crystal & space group & experiment & theory & bulk modulus [GPa] \\
\hline
Li3Ta2NbCo3Al3 & Imm2 & - & DFT (r2SCAN) & 161 \\
Ag1 Sb1 Se1 & Pnma & - & DFT (PBEsol) & 45 \\
Al3 O1 S2 Y9 & P-3m1 & - & DFT (PBEsol) & 78 \\
MgGeN2 & P21/c & - & PET-OMat-S+D3(BJ) (machine-learned potential) & 136 \\
ordered Mo0.5W2.5Si & P-4m2 & - & hybrid DFT (HSE06) & 302 \\
ordered ZrHf2Se0.5S0.5 & Amm2 & - & hybrid DFT (HSE06) & 129 \\
Ir8Co & I4/mmm & - & MACE-MPA-0 (machine-learned potential) & 396 \\
Ga3 Rh1 Y2 & P63/mmc & - & DFT (PBEsol) & 105 \\
Au1 Ca2 Ir2 Ru1 & C2/m & - & DFT (PBEsol) & 155 \\
Ge2 Mo1 Nb2 & P4/mbm & - & PET-OMat-S (machine-learned potential) & 181 \\
Mn4FeNi5 & C2/m & - & MEAM (force field) & 152 \\
B1 Mg2 & P-3m1 & - & DFT (r2SCAN) & 69 \\
C2 Ga2 Nb1 Zr3 & P3m1 & - & DFT (PBEsol) & 148 \\
Ba1 K1 Sb1 & P63/mmc & - & PET-OMAD-S (machine-learned potential) & 23 \\
ordered CsCaAs0.25P0.25Sb0.5 & I4mm & - & DFT (PBEsol) & 20 \\
Ta2CuPtPd12 & I4/mmm & - & PET-OMAD-S (machine-learned potential) & 207 \\
H1 N1 Sr2 & Fd-3m & - & PET-OMAD-S (machine-learned potential) & 46 \\
Mg4 Zr5 & I4/mmm & - & DFT (PBEsol) & 69 \\
Ga4 La1 Ni1 Rh2 & R-3m & - & DFT (PBEsol) & 120 \\
ordered NaLiMg0.5Zn0.5Te2 & Cm & - & DFT (PBEsol) & 26 \\
Zr3IrRh2Zn3 & P-62m & - & PET-OMAD-S (machine-learned potential) & 150 \\
Hf2MoPd & P4/mmm & - & PET-OMat-S (machine-learned potential) & 150 \\
Pt7Pd2 & P-31m & - & EAM (force field) & 281 \\
zinc-blende ZnS & F-43m & bulk modulus 77.1 GPa & DFT (r2SCAN) & 80 \\
Pt1 V3 Zr2 & P63/mmc & - & MACE-MPA-0 (machine-learned potential) & 137 \\
CsLi5Bi2 & P3m1 & - & DFT (PBEsol) & 16 \\
Hf3Zr3MnSn2 & P-62m & - & DFT (PBEsol) & 119 \\
ZrMn6AlSn5 & P-6m2 & - & PET-OMat-S (machine-learned potential) & 90 \\
ordered Hf0.5Zr0.5S3 & Pm & - & PET-MAD-S 1.6+D3(BJ) (machine-learned potential) & 39 \\
C9 Ge5 Si2 & Pm & - & GFN1-xTB (tight binding) & 116 \\
Al1 Ni4 Zn1 & C2/m & - & PET-OMat-S (machine-learned potential) & 167 \\
Ge1 La1 Zn1 & Cmcm & - & DFT (r2SCAN) & 77 \\